First-principles data

cubic BaFeO3 in Pm-3m, +2.4% biaxial strain in the (111) plane, other dimensions held by LAK => net magnetization 0.84 Bohr magnetons per atom; vs expt.: unstrained BaFeO3 (cubic perovskite, Pm-3m): saturation moment per atom = 0.7 μB (powder, in a saturating field, magnetisation)
YbMn₂Sb₂ in P3̄m1, trigonal by r2SCAN+SOC (remark: 4f moments left out) => net magnetization 0.00 Bohr magnetons per atom
LaMn₂Ge₂N in Cmmm, orthorhombic, -2% equibiaxial strain in (001) by HSE03 => net magnetization 0.00 Bohr magnetons per atom
W3Fe5 in P4/mmm, at 3 GPa by WC => net magnetization 1.15 Bohr magnetons per atom
ScRhNi₂ in P4/mmm, tetragonal by PBEsol => net magnetization 0.17 Bohr magnetons per atom
CrCuTe4 in P2/m, +1.5% biaxial strain in the (100) plane by HSE06 => net magnetization 0.51 Bohr magnetons per atom
MgMnO3 in R-3 by LDA (remark: not the ground state) => net magnetization 0.60 Bohr magnetons per atom
Ba₂ScFeO₆ in Fm3̄m, cubic by LAK (remark: not the ground state) => net magnetization 0.30 Bohr magnetons per atom
Eu2Cu2SiGe in P-6m2 by PBEsol+U => net magnetization 2.36 Bohr magnetons per atom
Ca₂MgVO₄ in Cmmm, orthorhombic by r2SCAN-L (remark: not the ground state) => net magnetization 0.38 Bohr magnetons per atom
NaCrTiS₄ in Cm, monoclinic by PBEsol => net magnetization 0.43 Bohr magnetons per atom
CuNiO2 in C2/m by r2SCAN+SOC (remark: doubtful) => net magnetization 0.25 Bohr magnetons per atom
Mg₃VO₄ in P2/c, monoclinic by mTASK => net magnetization 0.00 Bohr magnetons per atom
TaVRu₂ in P4/mmm, tetragonal, cell parameters taken from ZrVRu₂ by HSE06 => net magnetization 0.46 Bohr magnetons per atom
YErC₄ in Cmmm, orthorhombic, cell parameters taken from LaYC₄ by HSE06 => net magnetization 0.50 Bohr magnetons per atom
D022 VPt3 in I4/mmm, +1.5% uniaxial strain along [110], other dimensions held by r2SCAN+D3(BJ) => net magnetization 0.26 Bohr magnetons per atom; vs expt.: unstrained VPt3 (I4/mmm): saturation moment per atom = 0.025 μB (4.2 K, high-field magnetization to 150 kOe)